Calculated properties

We ran rVV10 on D022 TiAl3 [I4/mmm] and found that its V/N is 15.9 Å³/atom.

When α-P4S3 is calculated with revPBE+D3, the V/N is 21.3 Å³/atom. Experimentally, P4S3 (Pnma) has a volume of 24.29 Å³/atom (diffraction).

When zircon-type TbPO4 is calculated with r²SCAN, the V/N is 12.1 Å³/atom. Experimentally, it has a volume of 12.18 Å³/atom (diffraction).

We ran revPBE+D3 on V2CAs MAX phase and found that its V/N is 11.3 Å³/atom.

When M'-YTaO4 [P2/c] is calculated with GGA-PBEsol, the V/N is 12.1 Å³/atom. As measured, YTaO4 (P2/c) has a volume of 12.21 Å³/atom (diffraction).

When Hg3Cs2S4 [Ibam] is calculated with B3LYP, the V/N is 33.1 Å³/atom. Experimentally, it has a volume of 29.19 Å³/atom (293 K, diffraction).

When Fe2P-type Pt2Ge [P-62m] is calculated with MS2, the V/N is 15.1 Å³/atom.

We ran r2SCAN+D4 on Li [Im-3m] and found that its V/N is 20.9 Å³/atom. When it is measured, the volume is 21.63 Å³/atom (293 K, diffraction).

When GaP is calculated with GGA-PBE, the V/N is 20.9 Å³/atom. In experiments on it, the volume is 20.24 Å³/atom (diffraction).

We ran r2SCAN0 on cubic perovskite TiBaO3 and found that its V/N is 12.5 Å³/atom. As measured, TiBaO3 (Pm-3m) has a volume of 12.86 Å³/atom (diffraction).

When antifluorite Mg2Ge [Fm-3m] is calculated with AM05, the V/N is 21.5 Å³/atom.

When InVO4 [Cmcm] is calculated with HSE06, the V/N is 13.6 Å³/atom. Measurements on InVO4 (Cmcm) find a volume of 13.53 Å³/atom (diffraction).

When L21 TiRu2Ge is calculated with optB88-vdW, the V/N is 14.0 Å³/atom.

When AuTeI [P21/c] is calculated with PBE0, the V/N is 36.5 Å³/atom. As measured, it has a volume of 32.36 Å³/atom (diffraction).

We ran vdW-DF-cx on zircon-type VEuO4 and found that its V/N is 13.9 Å³/atom.

We ran optB88-vdW on stannite-type ZnCu2GeSe4 and found that its V/N is 22.6 Å³/atom. Measurements on ZnCu2GeSe4 (I-42m) find a volume of 21.73 Å³/atom (diffraction).

We ran BLYP on ErCl3 [C2/m] (remark: it relaxed far from the starting structure) and found that its V/N is 59.2 Å³/atom.

We ran MACE-MPA-0 (a learned potential that was trained on PBE), at its own relaxed structure and not DFT's on Cr2N [P-31m] and found that its V/N is 9.3 Å³/atom. As measured, Cr2N (P-31m) has a volume of 9.97 Å³/atom (diffraction).

We ran rev-vdW-DF2 on VErO4 [I41/amd] and found that its V/N is 13.1 Å³/atom. Experiment gives VErO4 (I41/amd) a volume of 13.17 Å³/atom (diffraction).

We ran r2SCAN+D3 on CrBaO4 [Pnma] and found that its V/N is 15.2 Å³/atom. As measured, CrBaO4 (Pnma) has a volume of 15.38 Å³/atom (diffraction).

When SiI4 [Pa-3] is calculated with GGA-PBEsol, the V/N is 42.3 Å³/atom. Experiment gives it a volume of 42.98 Å³/atom (diffraction).

We ran HSE06 on cubic Laves phase Al2Lu [Fd-3m] and found that its V/N is 19.5 Å³/atom.

When TbVO4 [I41/amd] is calculated with LDA, the V/N is 12.9 Å³/atom. In experiments on TbVO4 (I41/amd), the volume is 13.44 Å³/atom (diffraction).

We ran GGA-PBE on Pb3(B3O7)(NO3) [Pnma] and found that its V/N is 14.6 Å³/atom. When it is measured, the volume is 13.46 Å³/atom (293 K, diffraction).